Computed values

compound, space group, system, lab value, theory, remark, magnetic moment [μB per atom]
rhombohedral NiLiC2O6, R-3, -, -, vdW-DF-C09, -, 0.10
La2FeGaC, P4/mmm, on the lattice of Sc2FeGaC, -, HISS, -, 0.32
tetragonal CuUAs2, P4/nmm, +1% biaxial strain in the (001) plane, "unstrained CuUAs2 (P4/nmm): saturation moment per atom 0.3175 μB (single crystal, magnetisation)", PBEsol, -, 0.52
tetragonal AgRu9Fe2, P4/mmm, -, -, r2SCAN, doubtful, 0.08
tetragonal PtCoMnMg, P-42m, +2% biaxial strain in the (100) plane, -, r2SCAN, -, 1.32
cubic Ni7W, Fm-3m, -, -, OFR2, doubtful, 0.19
cubic ZnCoRhTa, F-43m, -, -, LDA, -, 0.00
trigonal V2ErRb3O8, P-3m1, -, -, r2SCAN+SOC, not the ground state, 0.21